Calculated properties

Q: What does PBEsol give for RbAgZnS2 (C2/c)?
A: The enthalpy of formation is -0.72 eV atom⁻¹.

Q: What does LDA give for gold (Au) (R3̄m)?
A: The volume is 16.8 Å³/atom.
When Au (Fm-3m) is measured, the volume is 16.88 Å³/atom (293 K, diffraction).

Task: estimate the PBEsol result for Ba₃Lu₄O₉ (R32) (+2% biaxial strain parallel to (0001)).
Answer: calculated band gap 3.04 eV
When unstrained Ba3Lu4O9 (R3) is measured, the band gap is 5.64 eV (powder, diffuse reflectance).

Q: What does PBEsol give for CuSn2Sb (R-3m) (on the lattice of AuSn2Sb)?
A: The out-of-plane (c-axis) ρλ product is 7.726 10⁻¹⁶ Ω m².

Q: What does vdW-DF2 give for tin diselenide (SnSe₂) (I4̄2d) (under uniaxial strain of -4.5% in the [110] direction) (remark: doubtful: it relaxed to a cell whose proportions differ from the given one's by over 8%)?
A: The strain-induced change in total energy is 5.568 meV/atom and the uniaxial normal stress (compression negative) is -0.787 GPa.

Task: estimate the PBEsol result for Ba₂BiI (R3̄m) (remark: without LO-TO splitting).
Answer: highest phonon wavenumber at q = 0 (without LO–TO splitting) 102 1/cm

Q: What does HSE06 give for BiCd₂GaO₆ (R3)?
A: The calculated min. direct gap is 1.522 eV.

Task: estimate the HSE12s result for As₂Fe₂O₇ (C2/m) (remark: doubtful: it relaxed to a cell whose proportions differ from the given one's by over 8%).
Answer: volume 12.1 Å³/atom

Q: What does OFR2 give for BaO₄ (C2/c)?
A: The volume is 13.7 Å³/atom.

Task: estimate the r2SCAN result for Mo (Im-3m) (+1.5% uniaxial strain along [001]).
Answer: calculated density 10.11 g cm⁻³, average nearest-neighbour interatomic distance 2.736 Å, minimum distance from Mo to its nearest neighbors 2.736 Å, d_max from Mo to its first coordination shell 2.736 Å and mean transverse normal strain -0.357 %
Experiment gives unstrained Mo (Im-3m) a density of 10220 kg/m³ (>99% pure).

Task: estimate the GW (G0W0@PBE) result for ordered Ga₀.₂₅Al₀.₇₅N (R3m).
Answer: calculated min. direct gap 4.550 eV
In experiments on Ga0.25Al0.75N (alloy, wurtzite, P63mc), the band gap is 5.25 eV (film, 300 K, deep-UV photoluminescence).

Q: What does HSE06 give for Cl₆InLi₂Na (R3) (-2.4% biaxial strain parallel to (101̄0))?
A: The calculated band gap is 5.15 eV.

Task: estimate the HSE06 result for CuCd2AlSe4 (I-42m).
Answer: calculated band gap 1.76 eV

Task: estimate the rMS-RPBEl result for Cl₅SbSr₄ (Immm) (remark: doubtful).
Answer: hole conductivity effective mass (directional harmonic mean) 0.691 mₑ

Q: What does PBEsol give for Ag₂GeSiSr₂ (P4mm) (remark: without LO-TO splitting)?
A: The highest phonon wavenumber at q = 0 (without LO–TO splitting) is 233 1/cm.

Q: What does PET-MAD-S 1.6 (machine-learned potential) give for F₆KNa₃Rb₂ (C2)?
A: The enthalpy of formation is -2.89 eV atom⁻¹.

Task: estimate the PBEsol result for F₆Fr₃Y (I4/m).
Answer: CBM effective mass 0.40 mₑ

Task: estimate the HISS result for Mg2HgZnS4 (P3m1).
Answer: CBM effective mass 0.23 mₑ

Task: estimate the PBEsol result for AgAu₂CoIn (P3m1).
Answer: volume 17.9 Å³/atom

Q: What does HSE06 give for As₃Ga₃In₂P₂ (Imm2) (+2% (001) biaxial strain, out-of-plane dimension fixed) (remark: without LO-TO splitting)?
A: The highest phonon wavenumber at q = 0 (without LO–TO splitting) is 337 1/cm.

Task: estimate the MS0 result for gamma′-trinickel aluminide (Pm3̄m) (+1.6% biaxial strain parallel to (001)).
Answer: volume 11.0 Å³/atom

Task: estimate the PBEsol result for ordered AlAs₀.₂Sb₀.₈ (R3m) (remark: without LO-TO splitting).
Answer: highest phonon wavenumber at q = 0 (without LO–TO splitting) 353 1/cm

Q: What does MACE-MPA-0 (machine-learned potential) give for BiHf₂NaO₆ (Imm2) (under uniaxial strain of +2% in the [001] direction, other dimensions fixed) (remark: without LO-TO splitting)?
A: The highest phonon wavenumber at q = 0 (without LO–TO splitting) is 744 1/cm.

Task: estimate the rMS-RPBEl result for Mg₅O₂Te₃ (I4̄m2).
Answer: hole conductivity effective mass (directional harmonic mean) 0.572 mₑ

Q: What does MS1 give for C₂N₂NbTi₃ (P4mm)?
A: The near-Fermi-level density of states (DOS, window half-width ≈ 0.2 eV) is 0.365 states/eV per atom.

Q: What does revTPSS give for TiMoRu3Ni3 (P4mm)?
A: The near-Fermi-level density of states (DOS, window half-width ≈ 0.2 eV) is 0.753 states/eV per atom.

Task: estimate the r2SCAN+SOC result for As₂AuIn (P2/m) (remark: doubtful).
Answer: ⟨vF⟩ 6.562 10⁵ m/s

Q: What does PBEsol give for AlGaN₅Sc₃ (P1)?
A: The volume is 12.8 Å³/atom.

Q: What does TM give for Ni2CuAl (Pmmm)?
A: The near-Fermi-level density of states (DOS, window half-width ≈ 0.2 eV) is 0.342 states/eV per atom and the ⟨vF⟩ is 5.451 10⁵ m/s.

Task: estimate the PBEsol result for FLiRb₂Te (P4/mmm).
Answer: lowest zone-center optical phonon frequency (negative if imaginary) -287.9 1/cm

Task: estimate the HSE06 result for CdCsI₆Y (P312).
Answer: CBM effective mass 0.68 mₑ

Q: What does MACE-MPA-0 (machine-learned potential) give for BaCrO₆SrTa (F4̄3m) (8 GPa) (remark: not the ground state)?
A: The volume is 12.7 Å³/atom.